First-principles data

Neutral V_N (site 3 of 3) in orthorhombic TiZrHfN₃ [Imm2, No. 44] (30 atoms/cell) was studied in PBEsol, where its mean outward shift of the defect site's first shell of neighbours equals 0.072 Å and its largest shift of a host atom equals 0.114 Å.
Within PET-OMAD-S (machine-learned potential), the corundum-type In₂S₃ (0001) surface (6.0 Å slab) is found to have a surface energy of 0.33 J/m2.
the antifluorite SnMg₂ (111) surface [Fm3̄m, No. 225] (7.8 Å slab) was studied in r²SCAN, where its ionization energy equals 3.58 eV.
β-brass (ZnCu) was studied in LDA, where its density of states within about 0.2 eV of the Fermi level equals 0.248 states/eV per atom and its mean Fermi velocity equals 13.00 10⁵ m/s.
Within PBE, neutral V_O in cubic spinel In₂CdO₄ (28 atoms/cell) is found to have a mean outward shift of the defect site's first shell of neighbours of -0.070 Å and a largest shift of a host atom of 0.326 Å.
monoclinic ordered Mo₀.₂₅W₀.₇₅Te₂ [Pm, No. 6] was studied in r2SCAN+D3(BJ), where its density of states within about 0.4 eV of the Fermi level equals 0.240 states/eV per atom.
Hf_Ti (3-fold site) in rhombohedral Ti₈C₅ [R3̄m, No. 166] (1 of 16 replaced) was studied in PBE, where its substitution energy equals 0.12 eV.
the wurtzite MgTe (101̄0) surface (4.0 Å slab) was studied in PBE, where its electron affinity equals 2.97 eV.
A sheet of FeBr3 [R-3] (2 layers) was studied in rev-vdW-DF2, where its electron affinity equals 6.52 eV.
the tetragonal Pd₂LaSi₂ (100) surface [I4/mmm, No. 139] (8.6 Å slab) was studied in PBE, where its mean distance to the nearest neighbour equals 2.579 Å, its distance between the film's outermost nuclei equals 6.561 Å and its shortest distance between two atoms equals 2.382 Å.
Within r²SCAN, the trigonal InCuO₂ (112̄0) surface [P3m1, No. 156] (3.5 Å slab) is found to have an electron affinity of 4.02 eV.
Within r²SCAN, a neutral Ta vacancy in TaSbO5 [C2/m] (28-atom cell, from the pure elements) (remark: doubtful: it includes the strain energy of another functional's geometry) is found to have a defect formation energy of 18.12 eV.
Within Stillinger-Weber (force field), the monoclinic ordered Cd₀.₆Zn₀.₄S (010) surface [Cm, No. 8] (8.1 Å slab) is found to have a surface energy of 1.00 J/m2.
Within PBEsol, a (100) film of RhCo (about 8 Å thick ({0001} on the underlying hexagonal axes), with Ru for the outermost Co) is found to have a density of states within about 0.2 eV of the Fermi level of 1.527 states/eV per atom, a spin polarisation near the Fermi level of 7.81 % and a largest spin moment on one atom of 1.421 μB.
orthorhombic GaIn₂Sb₃ [Imm2, No. 44] was studied in PET-OMat-S (machine-learned potential) (remark: without LO-TO splitting), where its top optical phonon equals 191 cm-1.
The (100) surface of TiSi [Cmmm] (5.4 Å film) was studied in LDA (remark: doubtful: it includes the strain energy of another functional's geometry), where its surface energy equals 2.04 J/m2.
A (001) slab of valentinite (Sb₂O₃) (5.4 Å slab) was studied in PBEsol+D3(BJ), where its electron affinity equals 5.45 eV.
orthorhombic ordered Si₀.₅Sn₀.₅ [Pmma, No. 51] was studied in HSE06, where its calculated band gap equals 0.19 eV.
Within MACE-MPA-0 (machine-learned potential), c-Si is found to have a volume of 20.4 Å³/atom. When it is measured, the volume is 20.02 Å³/atom (300 K, diffraction).
Within RPBE, rhombohedral ZrHfCN [R3m, No. 160] is found to have a density of states within about 0.2 eV of the Fermi level of 0.246 states/eV per atom and a mean Fermi velocity of 8.384 10⁵ m/s.
Within r²SCAN, monoclinic Sn₃SiGe₂C₆ [Cm, No. 8] (remark: doubtful: it includes the strain energy of another functional's geometry) is found to have an energy of formation of 0.51 eV/atom.
The (11-20) surface of Sn2GeSeTe2 [P3m1] (6.5 Å film) was studied in HSEsol, where its electron affinity equals 4.15 eV.
Within PBE, the hexagonal BiIn₂ (112̄0) surface [P6₃/mmc, No. 194] (8.3 Å slab) is found to have a surface energy of 0.26 J/m2.
The (100) surface of SrPd2As2 [P4/nmm] (8.8 Å film) was studied in PBEsol, where its surface energy equals 0.87 J/m2.
In_Ti in cubic TiSrO₃ [Pm3̄m, No. 221] (25% In doping) was studied in mBJ, where its largest spin moment on one atom equals 0.132 μB.
Neutral V_Nb in rhombohedral NbTaLi₂O₆ [R3, No. 146] (40-site supercell, all Δμ = 0 relative to the elemental phases) was studied in r²SCAN (remark: doubtful: it includes the strain energy of another functional's geometry), where its defect formation energy equals 17.24 eV.
Within r2SCANh, triclinic Al₂GaInN₄ [P1, No. 1] is found to have a calculated band gap of 2.97 eV.
InGa3O6 [R3] was studied in SCAN (remark: doubtful: it includes the strain energy of another functional's geometry), where its energy of mixing from In2O3 and Ga2O3 in the R-3c structure equals 23.45 meV/atom.
Within HSE03, the rhombohedral ZnSiN₂ (112̄0) surface [R3m, No. 160] (9.2 Å slab) is found to have a calculated smallest direct gap of 2.126 eV.
the rocksalt HfN (110) surface (8.0 Å slab) was studied in SevenNet-0 (machine-learned potential), where its surface energy equals 2.14 J/m2.
Within WC, neutral V_Ge (site 2 of 2) in rhombohedral ZnCdGe₂O₆ [R3, No. 146] (40 atoms/cell) is found to have a net spin moment of the cell of 4 μB and a largest spin moment on one atom of 0.490 μB.
triclinic SnGe₃S₆Se₂ [P1, No. 1] was studied in r²SCAN, where its highest zone-centre vibration of the computed cell equals 401.3 cm⁻¹ and its energy of mixing from Sn2S3Se and Ge2S3Se in the C2 structure equals 0.116 meV/atom.